1. TiSiC2 (R3m), +1.6% uniaxial strain along [11-20]: HSE06+D3(BJ) calculated smallest direct gap 2.238 eV
2. molybdic oxide (Cmcm, no. 63): r²SCAN+rVV10 calculated smallest direct gap 1.208 eV [expt.: MoO3 (orthorhombic alpha-MoO3, Pnma): smallest direct gap = 3.2 eV (nanostructure, diffuse reflectance spectroscopy)]
3. wurtzite zinc telluride: WC calculated smallest direct gap 1.536 eV [expt.: ZnTe (P63mc): band gap = 2.3 eV (nanostructure, micro-photoluminescence of single nanowires at room temperature)]
4. Bi2TeSe (P3m1, no. 156), (0001)-plane biaxial strain: -1%: HSE06@PBE (remark: doubtful: the k-points may have missed a band edge, or a crossing of bands) calculated smallest direct gap 0.452 eV
5. Ga2Al2SbAs3 (Cm): HSE06@PBE calculated smallest direct gap 1.196 eV
6. Na4SbTaAs4 (I222, no. 23): DFT (PBE) calculated smallest direct gap 1.285 eV
7. berlinite AlPO4 (P3121), -1% biaxial strain in the (0001) plane: HSE06@PBE calculated smallest direct gap 7.500 eV
8. lead tellurite (P2_1/m, no. 11), uniaxial strain ε = -2% along [010]: DFT (r2SCAN) calculated smallest direct gap 2.826 eV
9. cadmium zirconate (R3c, no. 161), +3% [1-100] uniaxial strain, lateral dimensions fixed: HSE06@PBE calculated smallest direct gap 3.946 eV
10. Ge4SSe2Te (Pm, no. 6), uniaxial strain ε = +4.5% along [001]: DFT (r2SCAN) calculated smallest direct gap 0.715 eV
11. TaCu3Se3S (R3m, no. 160): hybrid DFT (HSE06) calculated smallest direct gap 2.971 eV
12. InSc4YN6 (Amm2, no. 38), biaxially strained by +2.4% in the (001) plane, cell otherwise fixed: DFT (r2SCAN) calculated smallest direct gap 1.468 eV
13. SnHfSrBaO6 (F-43m, no. 216): HSE06@PBE calculated smallest direct gap 5.884 eV
14. Pb3GeO4 (Cm): rev-vdW-DF2 calculated smallest direct gap 1.625 eV
15. HfSiC2 (P3m1, no. 156): revTPSS calculated smallest direct gap 0.736 eV
16. rock-salt silver(I) bromide (Fm-3m, no. 225), biaxially strained by +1% in the (111) plane, cell otherwise fixed: hybrid DFT (HSE06) calculated smallest direct gap 3.894 eV [expt.: unstrained AgBr (phase not stated): smallest direct gap = 4.44 eV (4.2 K, exciton peak plus binding energy, optical absorption)]
17. Yb2Ti2O7 (Fd-3m): PBE0 (remark: 4f levels left out) calculated smallest direct gap 5.006 eV
18. Ag6CuLiO4 (C2, no. 5), (010)-plane biaxial strain: -2%: DFT (PBE) (remark: doubtful: the gap is so narrow that the bands may be crossed or inverted) calculated smallest direct gap 0.260 eV
19. Cu2GaAlO4 (P-3m1), +2% biaxial strain in the (0001) plane: GW (G₀W₀@PBE) calculated smallest direct gap 3.194 eV
20. Sn3PbO4, two-dimensional crystal: HSE06@PBE calculated smallest direct gap 3.592 eV
21. Ti3ZrO8 (Cmmm, no. 65): PBEsol0 calculated smallest direct gap 4.222 eV
22. GeTiO3, two-dimensional crystal: DFT (PBE) calculated smallest direct gap 2.084 eV
23. TiSSe (P3m1, no. 156), in the HfSSe lattice: hybrid DFT (HSE06) calculated smallest direct gap 0.947 eV
24. SiGe (Pmma, no. 51), biaxially strained by +3% in the (010) plane, cell otherwise fixed: HSEsol calculated smallest direct gap 0.948 eV
25. SiCO4 (P2, no. 3), (001)-plane biaxial strain: +3%: DFT (PBEsol) calculated smallest direct gap 6.115 eV
26. B1 magnesium sulphide: GW (G₀W₀@PBE) calculated smallest direct gap 5.035 eV
27. Sn3SiO8 (Cmmm, no. 65), pressure: 10 GPa: DFT (LDA) calculated smallest direct gap 1.454 eV
28. Al3As2Sb (P3m1, no. 156), (0001)-plane biaxial strain: -1%: DFT (PBEsol) calculated smallest direct gap 0.433 eV
29. vacancy-ordered double perovskite cesium hexaiodostannate(IV), (001)-plane biaxial strain: -3%: HSE06+D3(BJ) calculated smallest direct gap 0.437 eV
30. zirconium oxide (P4_2/nmc, no. 137), +2.4% [001] uniaxial strain, lateral dimensions fixed: GW (G₀W₀@PBE) calculated smallest direct gap 5.672 eV [expt.: ZrO2 (tetragonal, P42/nmc): smallest direct gap = 5.87 eV (film, nanostructure, 5 nm layers in Al2O3 nanolaminate, Al2O3 absorption subtracted, optical transmission and reflection)]
31. tin(IV) selenide, two-dimensional crystal, in the PtSe2 lattice: DFT (PBEsol) calculated smallest direct gap 1.076 eV
32. TiSnBa2O6 (P4/mmm, no. 123), uniaxial strain ε = +3% along [100]: revPBE calculated smallest direct gap 1.883 eV